Computed values

Compound; Symmetry; System; Functional; Remark; Result; lab value
K2Sn2AsSb; P3m1; (11-20) surface, 8.7 Å film; PBE; -; ionization potential 2.5 eV; -
CuIn2PS2; I-4m2; (100) surface, 8.0 Å film; HSE06; -; theoretical band gap 0.8 eV; -
Ba2ZrTiO6; Fm-3m, cubic; -; HSEsol; -; "theoretical widest gap near the Fermi level 3.799 eV; theoretical gap between filled and empty levels 3.799 eV"; Ba2ZrTiO6 (alloy, Pm-3m): band gap = 3.3 eV (diffuse reflectance)
WCo3; Pm-3m; neutral B interstitial, 32-atom cell, from the pure elements; PBE; -; defect formation energy 0.1 eV; -
GeSiO4; C2221, orthorhombic; Bi dopant on a Ge site, 1 of 4 replaced; MACE-MPA-0+D3(BJ) (machine-learned potential); -; substitution energy 3.3 eV; -
PbMoO4; C2/c; neutral Pb vacancy, 24-atom cell, from the pure elements; r2SCAN; doubtful: it includes the strain energy of another functional's geometry; defect formation energy 5.9 eV; -
Bi2Sb2SeTe5; C2/m, monoclinic; isolated sheet, 3 ML; rev-vdW-DF2; -; electron affinity 4.9 eV; -
Au3AgIn; P3m1, trigonal; -; PBE; -; volume 21 Å³ per atom; -
cubic BaSnO3; -; neutral O interstitial, 40-atom host supercell, chemical potentials taken from the elemental phases; PBE; -; defect formation energy 1.9 eV; -
Hf3GeO8; P-43m, cubic; neutral Hf vacancy, 24-atom host supercell, chemical potentials taken from the elemental phases; r²SCAN+rVV10; doubtful: it includes the strain energy of another functional's geometry; defect formation energy 18.0 eV; -
η-TiNi3; P63/mmc; (0001) surface, 6.2 Å film; r2SCAN; -; work function 5.0 eV; -
clinoenstatite-type MgGeO3; -; -; LDA; doubtful: it includes the strain energy of another functional's geometry; energy of formation -2.4 eV per atom; MgGeO3 (phase not stated): formation enthalpy = -1208.3 kJ/mol, or -2.5046 eV/atom (298 K)